Computed values

With LAK, we obtain for InAl4As4Sb (space group I-4m2, No. 119) a volume of 26.1 Å³ per atom.

With DFT (PBEsol), we obtain for YSc4Ru5 (space group P4/mmm) a volume of 16.5 Å³ per atom.

With r2SCAN meta-GGA, we obtain for BaMnAlIn2 (space group P4/mmm, No. 123) a volume of 24.8 Å³ per atom.

Calculations on NaInS2 (space group I-42d) with DFT (PBEsol) yield a volume of 26.1 Å³ per atom. When NaInS2 (R-3m) is measured, the volume is 20.76 Å³/atom (diffraction).

Calculations on delafossite LaCuO2 (space group R-3m) (-0.8% biaxial strain in the (10-10) plane) with r2SCAN meta-GGA yield a volume of 17.9 Å³ per atom. When unstrained LaCuO2 (R-3m) is measured, the volume is 18.10 Å³/atom (diffraction).

Calculations on Ag3Ga (space group Pm-3m, No. 221) with HSE06 hybrid DFT yield a volume of 17.3 Å³ per atom.

With r2SCAN+rVV10, we obtain for Hf3SSe3Te2 (space group P3m1, No. 156) a volume of 26.5 Å³ per atom.

Calculations on SiCl4 (space group I-43m) with HSE06+D3 yield a volume of 36.7 Å³ per atom.